First-principles data

DFT-PBEsol run on hexagonal vanadium nitride (VN) in P6̄2m, in the TaN lattice finished: calculated bandgap energy = 0.00 eV; vs experiment: unstrained VN (NaCl type, Fm-3m): band gap = 0 eV (a metal, no gap)
DFT-PBEsol run on HfTi2C3 in I4/mmm (remark: without LO-TO splitting) finished: highest-frequency Γ mode without LO–TO splitting = 678 cm^-1
GFN1-xTB (tight binding) run on tetragonal ordered In₀.₅Ga₀.₅N in P4̄m2, +2.4% axial strain in the [001] direction finished: average volume per atom = 14.9 Å³/atom
WC run on cubic ordered Mg₀.₇₅Cd₀.₂₅Se in P4̄3m finished: calculated direct gap Eg,dir = 1.902 eV
MEAM (force field) run on cubic Pd in Fm3̄m, (001) plane strained biaxially by +2.25% finished: average volume per atom = 14.9 Å³/atom; vs experiment: unstrained Pd (Fm-3m): volume = 14.75 Å³/atom (diffraction)
DFT (LDA) run on orthorhombic Rb₆Te₂Se in Immm (remark: doubtful: it includes the strain energy of another functional's geometry) finished: formation energy per atom = -1.04 eV/atom
DFT-r2SCAN run on Nb2ZrC3 in P-3m1, on the lattice of Hf2ZrC3 finished: N(E) within ~0.2 eV of EF = 0.300 states/eV per atom, ħω_p (directional average) = 5.067 eV, Drude plasma frequency for light polarized in the basal plane = 5.265 eV, free-carrier plasma energy in the c direction = 4.646 eV, ρ × λ (directional average) = 12.69 10⁻¹⁶ Ω m², basal-plane resistivity scaling figure of merit (ρ0λ) = 11.88 10⁻¹⁶ Ω m²
HSEsol run on tetragonal In₂PN in P4̄m2 finished: calculated bandgap energy = 0.00 eV
DFT-PBE run on rhombohedral ordered GaP₀.₅As₀.₅ in R3̄m, in the Al₂PAs lattice finished: N(E) within ~0.2 eV of EF = 0.449 states/eV per atom, average Fermi velocity = 8.300 10⁵ m/s
DFT-PBEsol run on SiSe2 in P3221 finished: lowest zone-centre optic mode frequency (negative when imaginary) = 32.51 cm^-1
DFT-PBEsol run on hexagonal platinum antimonide (PtSb) in P6₃/mmc, in the NiSb lattice finished: basal-plane resistivity scaling figure of merit (ρ0λ) = 10.49 10⁻¹⁶ Ω m², ρλ along the c-axis = 10.58 10⁻¹⁶ Ω m²
DFT-PBEsol run on tetragonal yttrium osmium silicide (YOs₂Si₂) in I4/mmm finished: ρph(300 K) in the ab plane = 18.32 μΩ-cm, ρph(300 K) along c = 12.54 μΩ-cm, electron-phonon coupling parameter = 0.334, average distance an electron travels between collisions at room temperature = 7.545 nm